Computed values

At the DFT-LDA level, In3Al2Sb2As3 (R3m) shows a V/N of 27.9 A^3/atom.
At the r2SCAN meta-GGA level, As$_2$CoRuSr (I$\bar{4}$m2, tetragonal) shows a V/N of 19.1 A^3/atom.
According to PET-OMat-S+D3(BJ) (machine-learned potential), InKSe$_2$ (I$\bar{4}$m2, tetragonal) has a V/N of 29.2 A^3/atom. Experimentally, InKSe2 (C2/c) has a volume of 31.17 Å³/atom (diffraction).
At the PET-MAD-S 1.6 (machine-learned potential) level, Cd$_3$MgS$_3$Se (P3m1, trigonal) (biaxially strained by -1.2% in the (0001) plane) shows a V/N of 25.2 A^3/atom.
At the PET-OMat-S (machine-learned potential) level, AsNa$_2$PZn$_2$ (P$\bar{6}$m2, hexagonal) shows a V/N of 21.7 A^3/atom.
According to r2SCAN+SOC, CaYSeS (R3m) has a V/N of 23.3 A^3/atom.
According to r2SCAN meta-GGA, In4Br3Cl (Cm) has a V/N of 32.0 A^3/atom.
At the PET-MAD-S 1.6 (machine-learned potential) level, scandium bromide (Pm$\bar{3}$m, cubic) shows a V/N of 37.0 A^3/atom.
According to r2SCAN+D3(BJ), Ba$_2$FO$_3$Y (P4/nmm, tetragonal) has a V/N of 18.4 A^3/atom.
At the PET-OMAD-S (machine-learned potential) level, In$_2$PbSn (I$\bar{4}$m2, tetragonal) (uniaxial [010] strain of +2%) (remark: doubtful: it relaxed to a cell whose proportions differ from the given one's by over 8%) shows a V/N of 27.2 A^3/atom.
According to DFT-LDA, Cd$_4$Mo (Im$\bar{3}$m, cubic) has a V/N of 24.4 A^3/atom.
At the r2SCAN meta-GGA level, CuAlSeS (Pm) shows a V/N of 25.0 A^3/atom.
According to DFT (PBEsol), rhombohedral CaHgI₂ (No. 166) has a V/N of 40.0 A^3/atom.
According to MACE-MPA-0 (machine-learned potential), La$_2$MgO$_6$Si (C2/m, monoclinic) has a V/N of 11.3 A^3/atom.
At the PBEsol+D3(BJ) level, AsRbZn (P$\bar{6}$m2, hexagonal) shows a V/N of 26.3 A^3/atom.
According to r2SCAN meta-GGA, Al$_3$Co$_4$Si$_4$ (I$\bar{4}$3m, cubic) has a V/N of 13.9 A^3/atom.
At the SevenNet-l3i5 (machine-learned potential) level, AsGaInP (P3m1, trigonal) shows a V/N of 25.2 A^3/atom.
At the PET-MAD-S 1.6 (machine-learned potential) level, GaInNAs (Pmn21) shows a V/N of 18.8 A^3/atom.
According to EAM (force field), Co$_4$Pt (Immm, orthorhombic) has a V/N of 11.8 A^3/atom.
At the PET-OMat-S (machine-learned potential) level, F$_6$MnPt (R$\bar{3}$, rhombohedral) (uniaxial [11$\bar{2}$0] strain of +2%) shows a V/N of 14.6 A^3/atom. Experiment gives unstrained F6MnPt (R-3) a volume of 13.30 Å³/atom (diffraction).
At the MACE-MPA-0 (machine-learned potential) level, SeTi$_2$ (P6$_3$/mmc, hexagonal) shows a V/N of 17.9 A^3/atom. In the lab, SeTi2 (Pnnm) shows a volume of 16.46 Å³/atom (diffraction).
According to HSE06 hybrid DFT, V2MnRu2Ir (I4/mmm) (remark: not the ground state) has a V/N of 13.8 A^3/atom.
According to DFT (PBEsol), RhRuTi$_2$ (Fm$\bar{3}$m, cubic) has a V/N of 14.3 A^3/atom.
According to GFN1-xTB (tight binding), Sn2Ge5Si (P3m1) (-3% uniaxial strain along [0001]) has a V/N of 25.6 A^3/atom.
According to CHGNet 0.3.0 (machine-learned potential), Ba$_2$LaNbO$_6$ (R$\bar{3}$, rhombohedral) has a V/N of 16.7 A^3/atom. Experiment gives Ba2LaNbO6 (C2/m) a volume of 16.10 Å³/atom (diffraction).
According to HSE12s, C$_2$GeSi$_8$Sn (Cm, monoclinic) has a V/N of 17.8 A^3/atom.
According to GAM, AsGa$_6$P$_3$Sb$_2$ (P3m1, trigonal) has a V/N of 24.9 A^3/atom.
At the r2SCAN-L level, Rh$_5$Ti (Cmmm, orthorhombic) shows a V/N of 14.2 A^3/atom.
According to DFT-LDA, GaSbSe$_4$ (P$\bar{4}$2c, tetragonal) (remark: doubtful: it relaxed to a cell whose proportions differ from the given one's by over 8%) has a V/N of 30.1 A^3/atom.
According to HSE06 hybrid DFT, Ag$_2$Au (C2/m, monoclinic) (biaxially strained by -1.5% in the (001) plane) has a V/N of 17.4 A^3/atom.
At the PET-OMat-S (machine-learned potential) level, LaIr3Rh2 (P6/mmm) shows a V/N of 17.9 A^3/atom.
According to r2SCAN meta-GGA, CoInO$_4$ (P2$_1$/c, monoclinic) has a V/N of 10.6 A^3/atom.